When MgTiO3 (R-3) is measured, the highest zone-centre phonon is 714 cm⁻¹ (powder, 293 K, Raman spectroscopy).
Task: estimate the DFT (PBE) result for magnesium titanate (MgTiO₃) (space group I4/mcm) (remark: without LO-TO splitting).
Answer: ω_max(Γ) 860 1/cm

Task: estimate the DFT (PBEsol) result for BaFCl (space group P4/nmm) ((100) plane strained biaxially by -1.5%) (remark: without LO-TO splitting).
Answer: ω_max(Γ) 289 1/cm

Task: estimate the PET-OMat-S (machine-learned potential) result for vanadium nitride (VN) (space group P6₃/mmc) ((0001) plane strained biaxially by -0.5%) (remark: without LO-TO splitting).
Answer: ω_max(Γ) 676 1/cm

Task: estimate the EAM (force field) result for B2 MgAg (space group Pm3̄m) (+3% [110] uniaxial strain, lateral dimensions fixed) (remark: without LO-TO splitting).
Answer: ω_max(Γ) 239 1/cm

Task: estimate the DFT (PBE) result for the mercury zinc selenide HgZnSe₂ (space group P3m1) (remark: without LO-TO splitting).
Answer: ω_max(Γ) 196 1/cm

Q: What does MACE-MPA-0 (machine-learned potential) give for Fe2Co21B6 (space group Fm-3m) (remark: without LO-TO splitting)?
A: The ω_max(Γ) is 577 1/cm.

Q: What does DFT (PBE) give for the cesium lithium iodide CsLiI₂ (space group P3̄m1) (remark: without LO-TO splitting)?
A: The ω_max(Γ) is 204 1/cm.

As measured, unstrained InP (zinc blende (B3), F-43m) has a highest zone-centre phonon of 306.9 cm⁻¹ (confocal micro-Raman).
Task: estimate the Vashishta (force field) result for zinc-blende InP (space group F-43m) (-1% uniaxial strain along [110]) (remark: without LO-TO splitting).
Answer: ω_max(Γ) 324 1/cm